DFT results

TaNbB<sub>2</sub> (P4/mmm) by PET-OMAD-S (machine-learned potential) → second-order elastic constant C<sub>44</sub> 134.0 GPa, Poisson's ratio (Hill) 0.216, longitudinal sound speed in the polycrystalline material 6.652 km/s, isotropic aggregate V<sub>S</sub> 4.003 km/s, elastic Debye temperature θ<sub>D</sub> 575.9 K
HfMoC (R3m) by DFT (PBEsol) → second-order elastic constant C<sub>44</sub> -11.48 GPa, isotropically averaged Drude plasma energy 3.866 eV, ħω_p,ab 3.785 eV, unscreened plasma frequency along c 4.023 eV, orientationally averaged ρλ figure of merit 12.44 10⁻¹⁶ Ω m², basal-plane ρλ 12.63 10⁻¹⁶ Ω m²
Mo (Im-3m), at 2.5 GPa by DFT (PBE) → second-order elastic constant C<sub>44</sub> 103.2 GPa, Poisson's ratio (Hill) 0.306, longitudinal sound speed in the polycrystalline material 6.521 km/s, isotropic aggregate V<sub>S</sub> 3.445 km/s, elastic Debye temperature θ<sub>D</sub> 458.4 K; vs measured: Mo (Im-3m) at ambient pressure: Poisson's ratio 0.32 (isotropic), transverse speed of sound 3.35 km/s (polycrystal, 295 K), Debye temperature 450 K (low-temperature value); Mo (bcc, Im-3m) at ambient pressure: C44 109.2 GPa (298 K); Mo (cubic, Im-3m) at ambient pressure: longitudinal speed of sound 6.552 km/s (0 K)
MoCoCu<sub>2</sub> (P4mm) by MACE-MPA-0 (machine-learned potential) → second-order elastic constant C<sub>44</sub> 97.26 GPa, Poisson's ratio (Hill) 0.352, longitudinal sound speed in the polycrystalline material 4.853 km/s, isotropic aggregate V<sub>S</sub> 2.321 km/s, elastic Debye temperature θ<sub>D</sub> 332.8 K
SrAuSb (P63/mmc) by DFT (PBEsol) → second-order elastic constant C<sub>44</sub> 24.01 GPa, Poisson's ratio (Hill) 0.263, longitudinal sound speed in the polycrystalline material 3.422 km/s, isotropic aggregate V<sub>S</sub> 1.940 km/s, elastic Debye temperature θ<sub>D</sub> 213.2 K
In<sub>2</sub>NP (P3m1) by PET-OMAD-S (machine-learned potential) → second-order elastic constant C<sub>44</sub> 27.55 GPa, Poisson's ratio (Hill) 0.317, empirical-model Hv 5.368 GPa, longitudinal sound speed in the polycrystalline material 4.844 km/s, isotropic aggregate V<sub>S</sub> 2.509 km/s, elastic Debye temperature θ<sub>D</sub> 307.1 K
cesium iodide (Fm-3m) by DFT-LDA → second-order elastic constant C<sub>44</sub> 1.84 GPa, Poisson's ratio (Hill) 0.330, longitudinal sound speed in the polycrystalline material 2.208 km/s, isotropic aggregate V<sub>S</sub> 1.112 km/s, elastic Debye temperature θ<sub>D</sub> 99.68 K; vs measured: CsI (CsCl structure, Pm-3m): transverse speed of sound 1.267 km/s (polycrystal, derived from elastic constants and density, VRH average); CsI (CsCl type, Pm-3m): Poisson's ratio 0.258 (298 K, Hill average of measured single-crystal constants, ultrasonic pulse), longitudinal speed of sound 2.225 km/s (286 K, Hill average from single-crystal constants, ultrasonic pulse), Debye temperature 120 K (calorimetric)
Al<sub>2</sub>NP (P-4m2) by PET-OMAD-S (machine-learned potential) → second-order elastic constant C<sub>44</sub> 78.44 GPa, Poisson's ratio (Hill) 0.272, empirical-model Hv 9.985 GPa, longitudinal sound speed in the polycrystalline material 8.715 km/s, isotropic aggregate V<sub>S</sub> 4.878 km/s, elastic Debye temperature θ<sub>D</sub> 658.7 K
NaNCO (R3m) by DFT (PBEsol) → second-order elastic constant C<sub>44</sub> 0.50 GPa
half-Heusler TiNiGe (F-43m) by DFT (PBEsol) → second-order elastic constant C<sub>44</sub> 99.94 GPa, Poisson's ratio (Hill) 0.262, longitudinal sound speed in the polycrystalline material 6.421 km/s, isotropic aggregate V<sub>S</sub> 3.645 km/s, elastic Debye temperature θ<sub>D</sub> 493.9 K
TiTaRu<sub>2</sub> (P4/mmm) by MACE-MPA-0 (machine-learned potential) → second-order elastic constant C<sub>44</sub> 66.95 GPa, Poisson's ratio (Hill) 0.380, longitudinal sound speed in the polycrystalline material 5.067 km/s, isotropic aggregate V<sub>S</sub> 2.231 km/s, elastic Debye temperature θ<sub>D</sub> 303.0 K
Li<sub>2</sub>IrGa (F-43m) by DFT (PBEsol) → second-order elastic constant C<sub>44</sub> 74.32 GPa, Poisson's ratio (Hill) 0.318, longitudinal sound speed in the polycrystalline material 4.319 km/s, isotropic aggregate V<sub>S</sub> 2.230 km/s, elastic Debye temperature θ<sub>D</sub> 316.4 K